crystal & symmetry & system & theory & remark & result & lab value \\
\hline
monoclinic indium aluminum arsenide (In$_5$AlAs$_6$) & Cm & arsenic-site phosphorus (site 5 of 6), 1/18 substitution & PBE & - & calculated gap between filled and empty levels 0.035 eV & - \\
rhombohedral Bi$_2$Te$_2$S & R$\bar{3}$m & - & PBEsol+D3(BJ) & doubtful: the gap is so narrow that the bands may be crossed or inverted & calculated band gap 0.06 eV & band gap 0.22 eV (polycrystal, from the Seebeck coefficient against temperature) \\